First-principles data

We ran PBEsol on Bi3As5 (R3m, #160) and found that its lowest optical phonon at the zone centre (negative if imaginary) is 37.01 cm⁻¹.
When ordered Sn0.875Si0.125 (P3m1, #156) (under biaxial strain of +1.5% in the (0001) plane) is calculated with PBEsol, the energy relative to the unstrained cell is 4.156 meV/atom and the mean in-plane stress, positive in tension is 1.373 GPa.
We ran rSCAN on LiFeS2 (C2/m) (remark: doubtful) and found that its density of states within about 0.4 eV of the Fermi level is 0.304 states/eV per atom.
When δ-TiN is calculated with PBEsol, the bulk modulus is 301 GPa. In the lab, TiN (Fm-3m) shows a bulk modulus of 282 GPa (powder, radial X-ray diffraction in a diamond-anvil cell at 54.7 degrees).